tetragonal lead titanate / optB86b-vdW / ΔH_f -2.50 eV/atom [expt.: formation enthalpy -286.5 kcal/mol, or -2.485 eV/atom (distorted CaTiO3 type, 298 K)]
LaNiO2 (P4/mmm) / PBE+U / spin moment per Ni atom 0.95 Bohr magnetons
sodium manganese trifluoride (NaMnF3) (Pnma) / optB88-vdW / polycrystalline shear modulus G 26.3 GPa / Young's modulus (isotropic average) 69.6 GPa / effective isotropic Poisson ratio 0.323 / single-crystal elastic constant C11 119 GPa / single-crystal elastic constant C12 46.1 GPa / single-crystal elastic constant C13 54.3 GPa
3C-SiC (F-43m) / GGA-PBE / polycrystalline shear modulus G 186 GPa / Young's modulus (isotropic average) 432 GPa / effective isotropic Poisson ratio 0.161 / single-crystal elastic constant C11 383 GPa / single-crystal elastic constant C12 128 GPa / single-crystal elastic constant C13 128 GPa [expt.: shear modulus 168.3 GPa (β, cubic), Young's modulus 450 GPa (polycrystal, CVD, average of commercial grades), Poisson's ratio 0.16 (β, cubic, polycrystal, chemical vapor deposited), C11 395 GPa, C12 132 GPa (give or take 10)]
Be4Si2O7(OH)2 (Cmc21) / revPBE / cell parameter a 8.870 Å / length of lattice vector b 15.650 Å / unit-cell edge length c 4.657 Å [expt.: a = 8.713, b = 15.268, c = 4.568 Å (diffraction, on the paper's own axes)]
potassium gadolinium fluoride (K3GdF6) (P21/c) / optB88-vdW / spin moment per Gd atom 6.79 Bohr magnetons
triclinic zinc molybdate / r2SCAN+D4 / cell parameter a 6.929 Å / length of lattice vector b 8.322 Å / unit-cell edge length c 9.635 Å / α 96.57 degrees / unit-cell angle β 107.04 degrees / lattice angle γ 101.57 degrees
Bi2Ge3O9 (P63/m) / GGA-PBEsol / atomic volume 14.9 A^3/atom [expt.: volume 14.86 Å³/atom (diffraction)]
CdCs2Ge3S8 (P212121), structure from r2SCAN with the rVV10 vdW correction / HISS / calculated band-gap energy 3.89 eV [expt.: band gap 3.38 eV (orthorhombic)]
BaCuSF (P4/nmm) / HSE06+D3 / ΔH_f -2.31 eV/atom
spinel zinc chromite / PBE0 / electronic dielectric constant 4.34
rhodochrosite (MnCO3) (R-3c) / LAK, Reuss's bound, as under hydrostatic pressure / B_0 108 GPa [expt.: bulk modulus 114 GPa (rhodochrosite)]
thallium copper niobium selenide (Tl3CuNb2Se12) (P21/c) / r2SCAN+rVV10, corrected for spin-orbit coupling / ΔH_f -0.50 eV/atom
perovskite KNiF3 (Pm-3m) / r2SCAN+U / single-crystal elastic constant C33 165 GPa / single-crystal elastic constant C44 38.9 GPa / single-crystal elastic constant C66 38.9 GPa
zinc-blende cadmium selenide (F-43m) / BLYP / single-crystal elastic constant C33 50.5 GPa / single-crystal elastic constant C44 21.3 GPa / single-crystal elastic constant C66 21.3 GPa
erbium monosilicide (ErSi) (Cmcm) / GGA-PBE / ΔH_f -0.82 eV/atom
B2 RhHo / revTPSS (remark: 4f moments left out) / spin moment per Rh atom 0.00 Bohr magnetons
silver gold telluride (AgAuTe4) (P2/c) / r2SCAN+rVV10, harmonic (remark: the same as without the splitting, since it is a metal in r²SCAN+rVV10) / highest vibrational frequency at Γ including longitudinal-transverse optical splitting 172 cm⁻¹
NZP-type RbTi2P3O12 / vdW-DF-cx / B_0 117 GPa [expt.: bulk modulus 104 GPa (R-3c, single crystal, high-pressure single-crystal XRD)]
alpha-sodium iridate / LAK (remark: without LO-TO splitting) / maximum zone-center phonon frequency (no LO-TO splitting) 588 cm⁻¹
lead germanate (Pb5Ge3O11) (P3) / HSE / calculated E_g (direct) 3.73 eV [expt.: band gap 3.2 eV (single crystal, approximate)]
VAu2 intermetallic (Cmcm) / HSEsol / ΔH_f -0.27 eV/atom
barium ytterbium copper oxide (BaYb2CuO5) (Pnma) / revPBE+D3 / ΔH_f -2.37 eV/atom
alpha-Sr3(PO4)2 (R-3m) / vdW-DF2 / calculated band-gap energy 5.28 eV